According to PET-OMat-S (machine-learned potential), CdMnTe2 (cadmium manganese telluride) (space group Pmn2_1) (remark: not the ground state) has a VRH shear modulus G of 11.88 GPa and a modulus of elasticity (Hill average) of 32.19 GPa. According to PBEsol+D3(BJ), a (110) slab of NaCl-type lithium iodide (10.6 Å film) has a surface energy of 0.47 J/m2. At the GGA-PBE level, the Ag-Zn-In compound Ag6ZnIn (space group P4/mmm) shows an average DOS within approximately ±0.4 eV of the Fermi level of 0.306 states/eV per atom. At the GGA-PBEsol level, C54 TiSi2 (space group Fddd) shows a volume of 13.8 A^3/atom. Experimentally, it has a volume of 14.14 Å³/atom (diffraction).